Calculations on CaHg₃ intermetallic (Pm3̄m) with vdW-DF-C09 yield a near-Fermi-level density of states (DOS, window half-width ≈ 0.2 eV) of 0.426 states/eV per atom and a mean Fermi velocity ⟨vF⟩ of 8.882 10⁵ m/s.
Calculations on Ti2W5 (Fmmm) with PET-OMAD-S (machine-learned potential) yield a bulk modulus of 226 GPa.
Calculations on AlCN₂ (P6₃/mmc) with PBEsol (remark: doubtful) yield a near-Fermi-level density of states (DOS, window half-width ≈ 0.2 eV) of 0.314 states/eV per atom.
With PBEsol, we obtain for Sb₂MnFeO₆ (R3) a near-Fermi-level density of states (DOS, window half-width ≈ 0.2 eV) of 0.344 states/eV per atom, a spin polarisation of the electronic states near the Fermi level of -100 % and a largest local spin magnetic moment μ_spin of 3.623 μ_B.
Calculations on a sheet of In3GaSe3S (-0.75% biaxial strain in its plane) with LDA yield an electron effective mass of 0.18 m_0.
Calculations on zincblende GaN with B3PW91 yield a calculated minimum vertical band gap of 2.990 eV. Experimentally, GaN (F-43m) has a band gap of 3.3 eV (zincblende, low temperature).
Calculations on the scandium silver selenide ScAgSe₂ (R3m) (lattice parameters set to ScAgS₂ values) with PBE yield a calculated electronic band gap of 0.49 eV.
With PBE, we obtain for MoGeO₄ (Cmmm) (remark: doubtful: it includes the strain energy of another functional's geometry) a formation enthalpy of -1.64 eV atom⁻¹.
Calculations on TiO2-II (Pbcn) with GW (G0W0@PBE) yield a calculated minimum vertical band gap of 4.186 eV. Experimentally, TiO2 (anatase, I41/amd) has a smallest direct gap of 3.5 eV.
With PBEsol, we obtain for Cd₄Zn₄Te₇Se (P3m1) a calculated minimum vertical band gap of 0.763 eV.
With PBE, we obtain for a sheet of O3Br an EA of 7.16 eV.
With r²SCAN, we obtain for a sheet of zirconium platinum selenide ZrPtSe₄ an ionization energy of 5.46 eV.
Calculations on LiBS₂ (R3m) (lattice parameters set to LiBSe₂ values) with PBE yield a mean nearest-neighbor separation of 2.035 Å and a mean distance between the S site and its first-shell neighbors of 2.132 Å.
Calculations on the lanthanum titanium vanadium oxide La₄Ti₂VO₁₂ (P1̄) with PBE+U yield a largest local spin magnetic moment μ_spin of 0.980 μ_B.
With rSCAN, we obtain for graphite (C) (P63/mmc) (+3% biaxial strain in the (0001) plane) a calculated electronic band gap of 0.00 eV. In experiments on unstrained C (graphite, P63/mmc), the band gap is 0.0 eV (0 K).
Calculations on PTaC₂ (R3m) with r2SCAN+rVV10+SOC yield a near-Fermi-level density of states (DOS, window half-width ≈ 0.2 eV) of 0.615 states/eV per atom and a mean Fermi velocity ⟨vF⟩ of 2.599 10⁵ m/s.
Calculations on Y₂AgGa intermetallic (P4/mmm) (1.5 GPa) with PBEsol yield a calculated electronic band gap of 0.00 eV.
Calculations on the magnesium titanium iron oxide Mg₂TiFe₃O₈ (C2/c) with PBE+U yield a net magnetic moment μ of 0.00 Bohr magnetons per atom.
With MACE-MPA-0 (machine-learned potential), we obtain for AuCuSn₂ intermetallic (P3̄m1) ((0001) biaxial strain, ε = +2%) an E(ε) − E(0) of 5.749 meV atom⁻¹ and an average in-plane normal stress (+ tensile, − compressive) of 2.112 GPa.
With PBE, we obtain for BiVO₂Se₂ (Cmmm) (lattice parameters set to BiTaO₂Se₂ values) a mean nearest-neighbor separation of 2.274 Å and a mean distance between the vanadium site and the 4 closest atoms of 1.982 Å.
With HSEsol, we obtain for LiCrAsBr (P3m1) a largest local spin magnetic moment μ_spin of 3.370 μ_B.
With PET-MAD-S 1.6 (machine-learned potential), we obtain for ordered Si₀.₅Sn₀.₅ (Pmma) (remark: without LO-TO splitting) a highest-frequency Γ mode without LO–TO splitting of 428 cm⁻¹.
Calculations on Na2TaNbO6 (R-3) with WC (remark: doubtful) yield a hole conductivity effective mass (directional harmonic mean) of 3.237 m_0.
With WC, we obtain for ordered Mg₀.₂₅Cd₀.₇₅S (Amm2) a hole conductivity effective mass (directional harmonic mean) of 0.431 m_0.
Calculations on simple cubic Bi (Pm3̄m) with LDA yield an average volume per atom of 32.7 Å3/atom. In experiments on Bi (R-3m), the volume is 35.38 Å³/atom (diffraction).
Calculations on In₂NSb (P4̄m2) with PBE yield a mean Fermi velocity ⟨vF⟩ of 5.284 10⁵ m/s.
Calculations on the niobium vanadium nitride Nb₂VN₃ (P6̄m2) ((0001) biaxial strain, ε = +3.6%) with LDA yield a calculated electronic band gap of 0.00 eV.
Calculations on ordered Ge₀.₈₇₅Si₀.₁₂₅ (P3m1) (-2.25% [112̄0] uniaxial strain, lateral dimensions fixed) with GFN1-xTB (tight binding) yield a lowest zone-center optical phonon frequency (negative if imaginary) of 40.34 cm⁻¹.
Calculations on Ru₂RhNiAl₄ intermetallic (R3̄m) ([0001] axis strained uniaxially by -1%) with PBE yield an average volume per atom of 13.1 Å3/atom.
Calculations on Pb4SnSe5 (I4/mmm) (+0.8% uniaxial strain along [001]) with PBE yield an average volume per atom of 29.8 Å3/atom.
With PBE, we obtain for Ti3IrSi4 (Pm) a near-Fermi-level density of states (DOS, window half-width ≈ 0.2 eV) of 0.555 states/eV per atom.
With PBEsol, we obtain for anti-K2NiF4-type Ba₄As₂O a hole conductivity effective mass (directional harmonic mean) of 0.249 m_0.